BaIrO2 [Cmcm], (010)-plane biaxial strain: +2% | r2SCAN+SOC | volume 17.7 Å^3/atom
Sr4Ru2CoNiSi4 [Aem2] | GGA-PBEsol | volume 22.9 Å^3/atom
FeNi2 [Pnma] | GGA-PBEsol | volume 10.7 Å^3/atom
Ga6P2AsSb3 [P3m1] | HSE | volume 24.8 Å^3/atom
W2FeB2 [P4/mbm] | DFT-LDA | volume 10.0 Å^3/atom
VWO4 [Pmn21] | HSE (remark: doubtful) | volume 11.7 Å^3/atom
ordered AgSn1.5Si0.5As3 [P1] | HISS | volume 25.7 Å^3/atom
ytterbium monoselenide [Pm-3m] | HSE | volume 24.4 Å^3/atom; vs measured: YbSe (Fm-3m): volume 22.67 Å³/atom (diffraction)
Y4BiTe3 [P2/c] | GGA-PBEsol | volume 28.7 Å^3/atom
SbInPAs [R3m] | r2SCAN+rVV10 (remark: doubtful: the cells may differ in a second way, such as a distortion that only some of them made, so their differences needn't come from the stated change) | volume 30.3 Å^3/atom
Bi2PTe3 [Cm] | rVV10 | volume 33.3 Å^3/atom
MgCo2BiO6 [R3], (0001)-plane biaxial strain: -3% | GGA-PBEsol | volume 9.7 Å^3/atom
delta-gallium selenide | PET-OMAD-S+D3(BJ) (machine-learned potential) | volume 22.9 Å^3/atom; vs measured: volume 24.41 Å³/atom (diffraction)
BaLaNiSbO6 [Cm] | r²SCAN | volume 13.0 Å^3/atom
Ti6VAl5 [P2/m] | MACE-MPA-0 (machine-learned potential) | volume 16.1 Å^3/atom
Cu2HgGeS2Te2 [C2] | PET-OMat-S (machine-learned potential) | volume 24.6 Å^3/atom